Computed values

Within HSEsol, Pd₅Ni (P6̄2m) is found to have a volume of 14.1 Å³/atom.
Within mBEEF, MgSc₂HfO (P4/mmm) is found to have a volume of 17.7 Å³/atom.
Within DFT (LDA), CaOF (C2/m) is found to have a volume of 12.3 Å³/atom.
Within PET-OMAD-S (machine-learned potential), A15 Nb₃Al is found to have a volume of 17.0 Å³/atom.
Li₂PdBr₆ (R3̄) was studied in BEEF-vdW, where its volume equals 27.7 Å³/atom.
Within rigid-ion Morse (force field), BaSrZr2O6 (Fm-3m) is found to have a volume of 14.6 Å³/atom.
Within PET-OMat-S (machine-learned potential), Zn₅Ir₆Al (Immm) is found to have a volume of 13.9 Å³/atom.
Ti₄HfSiN₂ (P6̄m2) was studied in hybrid DFT (HSE06), where its volume equals 13.4 Å³/atom.
Hf₂SnSe₆ (R3̄) was studied in r²SCAN+D3(BJ), where its volume equals 25.8 Å³/atom.
Within DFT (LDA), HfWS2Se2 (P-3m1) is found to have a volume of 19.5 Å³/atom.
HfTaNbN₃ (P3m1) was studied in PET-OMat-S (machine-learned potential), where its volume equals 11.2 Å³/atom.
Pt₂Si₃ (P6₃/mmc) (external pressure of 12 GPa) was studied in DFT-PBEsol, where its volume equals 14.9 Å³/atom.
Within GFN1-xTB (tight binding), WPd7 (I4/mmm) (at 4.5 GPa) is found to have a volume of 15.3 Å³/atom.
Within DFT-PBEsol, ordered GaAsSe₁.₅Te₁.₅ (P2/m) ([010] axis strained uniaxially by -1%) is found to have a volume of 24.1 Å³/atom.
HfFe₂Al (Fm3̄m) ([110] axis strained uniaxially by +1%) was studied in SevenNet-0 (machine-learned potential), where its volume equals 13.7 Å³/atom.
Within DFT-PBEsol, Y₂BiTe (Imma) is found to have a volume of 29.2 Å³/atom.
Experiment gives UAs2 (P4/nmm) a volume of 21.15 Å³/atom (diffraction). Within MACE-MPA-0 (machine-learned potential), UAs₂ (Pnma) is found to have a volume of 21.5 Å³/atom.
Pb₂MnWO₆ (Fm3̄m) was studied in DFT (r2SCAN), where its volume equals 13.3 Å³/atom.
Within DFT-PBEsol, Ti4Pd3Pt (Fmm2) is found to have a volume of 15.1 Å³/atom.
ZrTiSnS6 (P3m1) was studied in rev-vdW-DF2, where its volume equals 21.5 Å³/atom.
Experimentally, BaBiO3 (C2/m) at ambient pressure has a volume of 16.35 Å³/atom (diffraction). cubic perovskite BaBiO₃ (external pressure of 4 GPa) was studied in OFR2, where its volume equals 16.1 Å³/atom.
Ga4NAs2Sb (R3m) was studied in PET-OMat-S (machine-learned potential), where its volume equals 22.1 Å³/atom.
Within DFT-PBEsol, Hf4ZrRh (P4/mmm) (-0.5% uniaxial strain along [001]) is found to have a volume of 20.0 Å³/atom.
Within r²SCAN+D3(BJ), CSe₂ (P4₂/mnm) (external pressure of 4.5 GPa) is found to have a volume of 22.6 Å³/atom.